{"formula": "Pb3Hg2Se5", "sg": "R3m", "xc": "LDA", "volume per atom [Å^3/atom]": 33}
{"formula": "Cu2HgSnTe4", "sg": "I-42m", "xc": "PBEsol", "volume per atom [Å^3/atom]": 30}
{"formula": "Rb3Cr3Te5S", "sg": "Cm", "xc": "PET-OMat-S (machine-learned potential)", "volume per atom [Å^3/atom]": 30}
{"formula": "Cs2Al2P2S", "sg": "C2/m", "case": "+1% (001) biaxial strain", "xc": "r2SCAN", "volume per atom [Å^3/atom]": 28}
{"formula": "kotulskite (palladium monotelluride)", "xc": "HISS", "volume per atom [Å^3/atom]": 21, "experiment": "volume 21.17 Å³/atom (diffraction)"}
{"formula": "Sr4BaZn", "sg": "P4/mmm", "xc": "r2SCAN", "volume per atom [Å^3/atom]": 48}
{"formula": "CsNaCdO2", "sg": "C2/m", "xc": "r2SCAN", "volume per atom [Å^3/atom]": 19}
{"formula": "cubic trisilicon tetranitride", "xc": "PET-OMat-S (machine-learned potential)", "volume per atom [Å^3/atom]": 8, "experiment": "Si3N4 (P63/m): volume 10.39 Å³/atom (150 K, diffraction)"}
{"formula": "titanium orthosilicate (TiSiO4)", "sg": "I-4m2", "xc": "PBEsol", "volume per atom [Å^3/atom]": 10}
{"formula": "Cs3Rb5Te4", "sg": "Pm", "xc": "PBEsol", "volume per atom [Å^3/atom]": 47}
{"formula": "Lu3Y2GaN6", "sg": "P-6m2", "xc": "r2SCAN", "volume per atom [Å^3/atom]": 15}
{"formula": "SnGe", "sg": "P3m1", "xc": "HSE12s", "volume per atom [Å^3/atom]": 29}
{"formula": "Cd4HgS2Se3", "sg": "R3m", "xc": "PET-OMAD-S (machine-learned potential)", "volume per atom [Å^3/atom]": 27}
{"formula": "MgHgSiGeP4", "sg": "I-4", "xc": "PBEsol", "volume per atom [Å^3/atom]": 21}
{"formula": "CuMo5", "sg": "Cmmm", "xc": "r²SCAN+SOC", "volume per atom [Å^3/atom]": 15}
{"formula": "Sn3CSi2", "sg": "Imm2", "xc": "HISS", "volume per atom [Å^3/atom]": 24}